Calculated properties

Na$_{2}$MnGe$_{2}$Se$_{6}$ (I4/mcm), structure relaxed with r2SCAN+rVV10; PBEsol with its own U and V; calculated band-gap energy 1.54 eV; vs lab value: optical gap 1.93 eV (an indirect gap, at an unstated temperature, by UV-vis-NIR spectroscopy)
thortveitite-type Mn2P2O7 (C2/m); PBE0; static dielectric constant κ 9.4; vs lab value: static permittivity 7.34 (ceramic, microwave frequency)
InPS$_{4}$ (I$\bar{4}$); r2SCANh; cell volume per atom 24.9 Å3/atom; vs lab value: volume 23.87 Å³/atom (diffraction)
Ru2TiSi (Fm-3m); r2SCANh; cell volume per atom 13.1 Å3/atom
Na2Ti2As2O (I4/mmm); DFT-PBEsol (remark: in its own antiferromagnetic order); magnetization M 0.00 Bohr magnetons per atom
RhAs3 (Im-3); BLYP; calculated band-gap energy 0.00 eV
cadmoselite (cadmium selenide); DFT-PBE (remark: of the electrons alone, at long wavelengths); real part of the refractive index 2.79; optical anisotropy Δn 0.0102; vs lab value: refractive index 2.54 (hexagonal, 6mm, at 1150 nm, uniaxial), size of the birefringence 0.0195 (single crystal, at 2600 nm)
sodium iodide (Fm$\bar{3}$m); rVV10; G (polycrystalline average) 9.76 GPa; polycrystalline Young's modulus E 24.9 GPa; isotropic Poisson's ratio 0.276; single-crystal elastic constant C11 38.2 GPa; single-crystal elastic constant C12 8.7 GPa; single-crystal elastic constant C13 8.7 GPa; vs lab value: shear modulus 8.4 GPa, Young's modulus 22 GPa, Poisson's ratio 0.28 (single crystal, 300 K, isotropic average of handbook single-crystal elastic constants), C11 30.07 GPa (cubic, single crystal, 300 K), C12 9.15 GPa (NaCl type, single crystal, 298 K, adiabatic)
SrCu$_{2}$O$_{2}$ (I4$_{1}$/amd); DFT-PBEsol; calculated direct gap E$_{g}$^dir 1.73 eV; vs lab value: band gap 3.3 eV
spinel cadmium chromite (Fd$\bar{3}$m); PBE0 (remark: without LO-TO splitting); top zone-centre optical mode 706 1/cm; vs lab value: highest zone-centre phonon 647 cm⁻¹ (cubic spinel, single crystal, 290 K, Raman scattering)
nickel chromite (Fd$\bar{3}$m); r2SCAN+D3 (remark: D3 may have made this false); formation energy per atom -2.06 eV/atom; vs lab value: formation enthalpy -1375.7 kJ/mol (cubic, 298 K)
brannerite-type magnesium metavanadate; revTPSS; formation energy per atom -2.42 eV/atom; vs lab value: formation enthalpy -2200 kJ/mol (298 K, Kubaschewski's thermochemical tables)
calcium stannate (Pnma); r2SCANh; single-crystal elastic constant C33 276 GPa; single-crystal elastic constant C44 84.3 GPa; single-crystal elastic constant C66 103 GPa
Sc$_{5}$Pb$_{3}$ (P6$_{3}$/mcm); DFT-PBE; formation energy per atom -0.47 eV/atom; vs lab value: formation enthalpy -490 kJ/mol (give or take 0.03, by direct synthesis calorimetry)
ytterbium titanate (Fd$\bar{3}$m); revPBE; magnetization M 0.18 Bohr magnetons per atom
α-manganese arsenide (P6$_{3}$/mmc); optB88-vdW; Mn spin moment 2.87 μB; As spin moment 0.11 μB; vs lab value: ordered moment 2.7 μB (powder, for Mn, 293 K, form factor extrapolated to H = 0, neutron diffraction), ordered moment 0.23 μB (NiAs type, for As, magnitude only, polarized neutron diffraction)